Calculated properties

DFT-PBEsol gives Ti2MoAl (space group P4/mmm, tetragonal) a density of states within about 0.2 eV of the Fermi level of 0.651 states/eV per atom, a mean Fermi velocity of 3.613 10⁵ m/s, a shear modulus (Hill average) of 62.61 GPa, a Young's modulus (Hill average) of 164.3 GPa, an elastic constant C11 of 241.1 GPa and an elastic constant C12 of 111.7 GPa. DFT-PBEsol predicts that CuZrPO5 (space group C2/c, monoclinic) has a formation energy of -2.4 eV/atom. DFT-r2SCAN predicts that Mg3Zn3SeTe5 (space group P3m1, trigonal) has a hole mass (harmonic mean over directions) of 0.379 m_e. MACE-MPA-0 (machine-learned potential) predicts that ZrIrGa5 (space group P4/mmm) (+2% biaxial strain in the (001) plane) has a volume of 18 Å³/atom. PET-OMat-S (machine-learned potential) predicts that ordered BaIn0.5Al0.5 (space group R3m, rhombohedral) has a lowest optical phonon at the zone centre (negative if imaginary) of 27.40 cm⁻¹. DFT-HSE06 gives Ni3Au2AgBi2 (space group Amm2, orthorhombic) a computed band gap of 0.0 eV. DFT-r2SCAN gives EuPd (space group Cmcm, orthorhombic) (remark: doubtful: the average over energy may be far from the value at the Fermi level itself, and can even change the other way) a density of states within about 0.2 eV of the Fermi level of 3.029 states/eV per atom. optB86b-vdW predicts that Ta5W3 (space group Im-3m, cubic) has a density of states within about 0.2 eV of the Fermi level of 0.932 states/eV per atom. DFT-PBEsol gives Ni3PdPt4Pb4 (space group I4mm) (+1.5% biaxial strain in the (100) plane) a volume of 17 Å³/atom. LAK predicts that silicon carbide (space group P-4m2, tetragonal) has a formation energy of 0.6 eV/atom. Experimentally, SiC (phase not stated) has a formation enthalpy of -65.3 kJ/mol (298 K, marked uncertain). DD-RSH-CAM+SOC predicts that CH6N3O4Re (space group P-1, triclinic) has an onset of strong absorption (10 per μm) of 7.402 eV, a reflectance at 589 nm of 6.695 %, a refractive index at 589 nm of 1.698, an extinction coefficient at 589 nm of 0.000, a refractive index at 193 nm of 1.986 and an extinction coefficient at 193 nm of 0.000. DFT-r2SCAN predicts that HfNi8 (space group I4/mmm) has a formation energy of -0.2 eV/atom. SOGGA11 predicts that LaFeSnN (space group P4/nmm, tetragonal) (spins ferromagnetic) (remark: doubtful: it includes the strain energy of another functional's geometry) has a formation energy of -0.5 eV/atom. DFT-PBEsol predicts that MgAu5Zn2 (space group I4/mmm, tetragonal) (remark: doubtful) has an elastic constant C12 of 104.5 GPa. DFT-PBEsol predicts that Cr7Ga3 (space group C2/m) (+4.5% uniaxial strain along [010]) (remark: doubtful) has a magnetic moment of 0.3 μB/atom. OFR2 predicts that RhAl3 (space group P63/mmc, hexagonal) has a volume of 15 Å³/atom. DFT-HSE06 predicts that NbV5 (space group Cmmm, orthorhombic) (-1% biaxial strain in the (001) plane) has a computed band gap of 0.0 eV. DFT-r2SCAN predicts that Zn5Ir6Al (space group Immm, orthorhombic) (+2% uniaxial strain along [100]) has a volume of 14 Å³/atom. DFT-r2SCAN gives tetragonal InTe (space group I4/mcm) (-2.4% biaxial strain in the (100) plane, other dimensions held) a mean distance to the nearest neighbour of 2.991 Å, a shortest distance from Te to its first shell of neighbours of 2.815 Å and a longest distance from Te to its first shell of neighbours of 2.815 Å. DFT-PBEsol predicts that Al3B4N6As (space group R3m, rhombohedral) (+1.6% biaxial strain in the (0001) plane) has a density of states within about 0.4 eV of the Fermi level of 0.058 states/eV per atom, an energy relative to the unstrained cell of 6.553 meV/atom and a mean in-plane stress, positive in tension of 6.921 GPa. DFT-HSE06 gives MgZnO2 (space group P3m1) (+1.5% uniaxial strain along [11-20]) a computed smallest direct gap of 3.478 eV. In the lab, MgZnO2 (alloy, P63mc) shows a band gap of 4.5 eV (film). DFT-PBEsol gives Au3AgIn3Sb2 (space group I-4m2, tetragonal) (-2% biaxial strain in the (110) plane) a computed band gap of 0.0 eV. MS-B86bl predicts that Ag4Ga5Al (space group P4/mmm) (remark: doubtful) has a density of states within about 0.2 eV of the Fermi level of 0.291 states/eV per atom. DFT-PBEsol predicts that MnNi3Cu3 (space group I4mm) has a volume of 11 Å³/atom. DFT-r2SCAN gives Pt3CuGe6 (space group R-3m) (+2% uniaxial strain along [0001]) a lattice constant a of 4.052 Å, a lattice constant c of 37.25 Å, a density of 10.20 g/cm³, a mean distance to the nearest neighbour of 2.564 Å, a shortest distance from Pt to its first shell of neighbours of 2.517 Å and a longest distance from Pt to its first shell of neighbours of 2.713 Å. DFT-HSE06 predicts that molybdenum diphosphide (space group Pa-3, cubic) has a volume of 18 Å³/atom. PBEsol+DMFT gives YNbGe (space group I4/mmm, tetragonal) a largest lasting moment of a d shell in the paramagnet of 0.130 μB, a largest instantaneous moment of a d shell of 1.734 μB and a mass enhancement of the quasiparticles of 1.044. HISS predicts that 2H-MoTe2 (space group P63/mmc) (+0.75% biaxial strain in the (11-20) plane) (remark: doubtful) has an electron effective mass of 0.48 m_e. SCAN+rVV10 predicts that Sb2O2Te (space group I4/mmm, tetragonal) has a formation energy of -0.8 eV/atom. BEEF-vdW predicts that LaPdGa2 (space group Cmcm) has a density of states within about 0.2 eV of the Fermi level of 0.740 states/eV per atom. PET-OMat-S (machine-learned potential) predicts that La4Zn3Cu (space group Pmm2) has a formation energy of -0.2 eV/atom. DFT-HSE06 predicts that ordered Sr0.5Ca0.5Si2O5 (space group P1, triclinic) has a computed band gap of 6.8 eV.